With r2SCAN+U, we obtain for rhombohedral Ni₂HfGeO₆ (R3) (remark: without LO-TO splitting) a highest optical phonon frequency at Γ of 756 1/cm.

Calculations on hexagonal YAuSi (P6₃/mmc) with r2SCAN (remark: has imaginary modes; without LO-TO splitting) yield a highest optical phonon frequency at Γ of 324 1/cm.

With r2SCAN, we obtain for tetragonal Zr₂Ni₂InBi (I4̄2d) (remark: without LO-TO splitting) a highest optical phonon frequency at Γ of 221 1/cm.

With r2SCAN+U+rVV10, we obtain for rhombohedral Mn₃PdO₈ (R3̄m) (remark: without LO-TO splitting) a highest optical phonon frequency at Γ of 621 1/cm.

Calculations on monoclinic CaH₂P₂O₇ (C2/c) with r2SCAN (remark: without LO-TO splitting) yield a highest optical phonon frequency at Γ of 2832 1/cm.

Calculations on Ba2V(BO3)2 (C2/m) with r2SCAN+U (remark: without LO-TO splitting) yield a highest optical phonon frequency at Γ of 1218 1/cm.

With r2SCAN+rVV10, we obtain for orthorhombic SiAs2 (Pbam) (remark: without LO-TO splitting) a highest optical phonon frequency at Γ of 445 1/cm.

With r2SCAN, we obtain for monoclinic CaIn₂F₈ (C2/m) (remark: without LO-TO splitting) a highest optical phonon frequency at Γ of 568 1/cm.

With r2SCAN, we obtain for monoclinic Zn₄MnSe₅ (Cm) (remark: without LO-TO splitting) a highest optical phonon frequency at Γ of 235 1/cm.

Calculations on W2B (I4/mcm) with r2SCAN (remark: has imaginary modes; without LO-TO splitting) yield a highest optical phonon frequency at Γ of 589 1/cm.

Calculations on tetragonal Ag(XeF₂)₂(PF₆) (I4/mcm) with r2SCAN+rVV10 (remark: without LO-TO splitting) yield a highest optical phonon frequency at Γ of 822 1/cm.

With r2SCAN, we obtain for cubic Zn₃MnSe₄ (P4̄3m) (remark: without LO-TO splitting) a highest optical phonon frequency at Γ of 254 1/cm.

Calculations on orthorhombic Nd₂Te₃ (Pnma) with r2SCAN+rVV10 (remark: without LO-TO splitting) yield a highest optical phonon frequency at Γ of 160 1/cm.

With r2SCAN+U, we obtain for NiPd(BO3)2 (R-3) (remark: without LO-TO splitting) a highest optical phonon frequency at Γ of 1281 1/cm.

Calculations on rhombohedral MgGa₂TiO₆ (R3) with r2SCAN (remark: without LO-TO splitting) yield a highest optical phonon frequency at Γ of 703 1/cm.

Calculations on W3MoTe6Se2 (P-6m2) with r2SCAN+rVV10 (remark: without LO-TO splitting) yield a highest optical phonon frequency at Γ of 334 1/cm.

With r2SCAN, we obtain for tetragonal Li₂BaBe₄O₆ (P4/ncc) (remark: without LO-TO splitting) a highest optical phonon frequency at Γ of 961 1/cm.

Calculations on monoclinic Sn₃O₄ (P2₁/c) with r2SCAN+rVV10 (remark: without LO-TO splitting) yield a highest optical phonon frequency at Γ of 722 1/cm. As measured, Sn3O4 (monoclinic, P21/c) has a highest zone-centre phonon of 700 cm⁻¹ (film, 295 K, Raman).

Calculations on patronite VS₄ (C2/c) with r2SCAN+rVV10 (remark: without LO-TO splitting) yield a highest optical phonon frequency at Γ of 570 1/cm.

Calculations on trigonal MgSnTeO₆ (P3̄1c) with r2SCAN (remark: without LO-TO splitting) yield a highest optical phonon frequency at Γ of 708 1/cm.

Calculations on Cu2Cd Laves phase (P63/mmc) with r2SCAN (remark: without LO-TO splitting) yield a highest optical phonon frequency at Γ of 285 1/cm.

Calculations on monoclinic C₆H₁₀CdCl₄N₂ (P2₁/c) with r2SCAN+rVV10 (remark: without LO-TO splitting) yield a highest optical phonon frequency at Γ of 3203 1/cm.

With r2SCAN, we obtain for rhombohedral Ba₄PdO₆ (R3̄c) (remark: without LO-TO splitting) a highest optical phonon frequency at Γ of 480 1/cm.

With r2SCAN+rVV10, we obtain for monoclinic CsRbSnTeS₂ (C2/m) (remark: without LO-TO splitting) a highest optical phonon frequency at Γ of 382 1/cm.

Calculations on TlBiS2 (R-3m) with r2SCAN+rVV10 (remark: without LO-TO splitting) yield a highest optical phonon frequency at Γ of 246 1/cm.

With r2SCAN+rVV10, we obtain for ZnSnSbP (Cc) (remark: without LO-TO splitting) a highest optical phonon frequency at Γ of 331 1/cm.

Calculations on orthorhombic IrAsSe (Pca2₁) with r2SCAN (remark: without LO-TO splitting) yield a highest optical phonon frequency at Γ of 285 1/cm.

Calculations on cubic Ba₂FeNbO₆ (Fm3̄m) with r2SCAN+U (remark: without LO-TO splitting) yield a highest optical phonon frequency at Γ of 771 1/cm.

With r2SCAN, we obtain for trigonal Mg₂SeS (P3m1) (remark: without LO-TO splitting) a highest optical phonon frequency at Γ of 334 1/cm.

With r2SCAN+U, we obtain for β-VO(SO₄) (Pnma) (remark: without LO-TO splitting) a highest optical phonon frequency at Γ of 1216 1/cm.

Calculations on rhombohedral BiFe₂InO₆ (R3) with r2SCAN+U (remark: without LO-TO splitting) yield a highest optical phonon frequency at Γ of 646 1/cm.

With r2SCAN, we obtain for Er3Au3Sb4 (I-43d) (remark: without LO-TO splitting) a highest optical phonon frequency at Γ of 178 1/cm.